Simulation summary

Task: estimate the PBEsol+U result for 4H-zinc(II) sulfide (space group P6_3mc) (biaxial ε∥ = +1.5%, (0001) plane).
Answer: mean electron effective mass 0.17 m_e
In the lab, unstrained ZnS (phase not stated) shows an electron mass of 0.28 m_e (at Γ).

Q: What does PBEsol give for monoclinic Cd6Se5Te (space group Cm)?
A: The mean electron effective mass is 0.07 m_e.

Q: What does r2SCAN give for tetragonal AgORb (space group I4/mmm)?
A: The mean electron effective mass is 0.57 m_e.

Task: estimate the PBEsol result for NiTiO3 (space group R3c) (remark: doubtful).
Answer: mean electron effective mass 3.15 m_e

Q: What does PBEsol give for hexagonal Mg3Se2Te (space group P6_3mc)?
A: The mean electron effective mass is 0.19 m_e.

Q: What does GLLB-SC give for Mo4S7Se (space group P3m1) (remark: doubtful)?
A: The mean electron effective mass is 0.66 m_e.

Q: What does PBEsol give for tetragonal Ba4Hf2O12TiZr (space group I4mm) (-1.5% strain along [100], no Poisson relaxation)?
A: The mean electron effective mass is 0.65 m_e.

Q: What does r2SCAN give for monoclinic GeIn2O7Si (space group Cm) (biaxial ε∥ = +2%, (010) plane)?
A: The mean electron effective mass is 0.31 m_e.

Task: estimate the LDA result for defect chalcopyrite cadmium gallium selenide (space group I-4).
Answer: mean electron effective mass 0.12 m_e
When it is measured, the electron mass is 0.14 m_e (single crystal, 13 K, analysis of measured exciton spectra).

Task: estimate the PBEsol result for rhombohedral MgS4SeZn4 (space group R3m) (+2.4% biaxial (0001) strain at constant perpendicular cell length).
Answer: mean electron effective mass 0.15 m_e

Q: What does PBEsol give for monoclinic Al4GeO8 (space group C2/m)?
A: The mean electron effective mass is 0.41 m_e.

Task: estimate the PBE result for cubic HfMg2O6Sn (space group Fm-3m) (at 4.5 GPa).
Answer: mean electron effective mass 0.26 m_e